Simulation summary

compound & symmetry & system & functional & magnetic moment [μ_B/atom] & measured \\
\hline
U$_{2}$O$_{2}$Te & I4/mmm & - & r²SCAN & 1.2 & - \\
Nd$_{2}$CuO$_{4}$ (neodymium cuprate) & I4/mmm & - & r²SCAN & 0.8 & - \\
D019 Fe$_{3}$Ga & P6$_{3}$/mmc & magnetic ordering: UUD & PBEsol & 0.3 & - \\
MnPt$_{6}$Ni & P4/mmm & - & HSE06 & 0.8 & - \\
cubic BaFeO$_{3}$ & - & under uniaxial strain of -1.2% in the [111] direction & HSE06 & 0.8 & unstrained BaFeO3 (cubic perovskite, Pm-3m): saturation moment per atom = 0.7 μB (powder, in a saturating field, magnetisation) \\
Re3FeCo4 & I4/mmm & - & AM05 & 0.0 & - \\
Ni$_{2}$CoCuIn$_{2}$ & P3m1 & - & LDA & 0.1 & - \\
UCuSn & P63/mmc & +3% biaxial strain in the (0001) plane & PBEsol+SOC & 0.8 & - \\